| Formula | Space group | Theory | Remark | Formation energy [eV atom⁻¹] | experimental value |
|---|---|---|---|---|---|
| FeSi2 | Cmce | PBE0 | - | -0.09 | formation enthalpy -18.6 kcal/mol, or -0.269 eV/atom (298 K) |
| AlSmO3 | Pnma | DFT (r2SCAN) | - | -3.62 | formation enthalpy -3.7104 eV/atom (perovskite, 298 K) |
| AuHf | P4/nmm | OFR2 | - | -0.57 | - |
| cyanospinel K2CdC4N4 | - | r2SCAN0 | - | -0.12 | - |
| alunite (KAl3S2O14H6) | - | B3LYP | - | -1.96 | formation enthalpy -5169.8 kJ/mol (alunite, 298 K, synthetic, almost stoichiometric) |
| Sn4Ni3 | C2/m | BLYP | - | -0.05 | formation enthalpy -0.249 eV/atom (298 K) |
| cubanite (Fe2CuS3) | Pnma | BEEF-vdW | - | -0.41 | - |
| AlB2-type ZrB2 | P6/mmm | DFT (r2SCAN) | - | -1.07 | formation enthalpy -292.9 kJ/mol (298 K, vapour pressure) |
| VInO4 | Cmcm | revPBE | - | -1.94 | - |
| USi3 | Pm-3m | PBE+D3 | - | -0.46 | formation enthalpy -0.3381 eV/atom (cubic, 298 K) |
| FeSiO3 | Pbca | DFT (LDA) | it relaxed far from the starting structure | -2.23 | formation enthalpy -1194.4 kJ/mol (ferrosilite, 298.15 K) |
| ZnSm2BaO5 | Pnma | revPBE+D3 | - | -2.81 | - |
| orthopyroxene MnGeO3 | - | DFT (r2SCAN) | - | -1.88 | - |
| cubic Laves phase Co2Hf | - | DFT (r2SCAN) | - | -0.28 | formation enthalpy -118.2 kJ/mol (298 K, direct synthesis calorimetry) |
| Ag5CsTe3 | P4_2/mnm | vdW-DF-cx | - | -0.27 | - |
| α-Cr2Zr | - | PBE0 | - | 0.16 | - |
| LuN | Fm-3m | optB88-vdW | - | -2.03 | formation enthalpy -339 kJ/mol, or -1.76 eV/atom (rock salt) |
| skutterudite RhAs3 | - | rev-vdW-DF2 | - | -0.41 | - |
| Th2S3 | Pnma | PET-OMATPES (a learned potential that was trained on r2SCAN), at its own relaxed structure and not DFT's | - | -2.23 | formation enthalpy -258.6 kcal/mol (298 K, solution calorimetry) |
| B2 FeTi | - | DFT (r2SCAN) | - | -0.23 | formation enthalpy -45 kJ/mol (at 298 K, by solution calorimetry) |
| Zn2PN3 | Cmc2_1 | DFT (PBEsol) | - | -0.49 | - |
| BaEr2ZnO5 | Pnma | r2SCAN+D3 | - | -3.27 | - |
| BiSeI | Pnma | HSEsol | - | -0.46 | formation enthalpy -102.4 kJ/mol (powder, 298 K, EMF with an ionic-liquid electrolyte) |
| δ-AuSn | P63/mmc | DFT (PBEsol) | - | -0.20 | formation enthalpy -30.8 kJ/mol (solution calorimetry) |
| LiZnPO4 | Cc | r2SCANh | - | -2.37 | - |
| K2NiF4-type RuSr2O4 | - | r2SCAN0 | - | -2.40 | - |
| Ti4CdCu3O12 | Im-3 | RPBE | - | -1.88 | - |
| KB6 | Pm-3m | rVV10 | - | -0.09 | - |
| UAs2 | P4/nmm | MACE-MPA-0 (a learned potential that was trained on PBE), at its own relaxed structure and not DFT's | - | -0.65 | formation enthalpy -252 kJ/mol (298 K) |
| CdDyCsSe3 | Cmcm | AM05 | - | -1.35 | - |
| Au2Tm | I4/mmm | AM05 | - | -0.89 | - |
| alpha-PtZr | - | LAK | - | -1.20 | formation enthalpy -190 kJ/mol, or -0.99 eV/atom |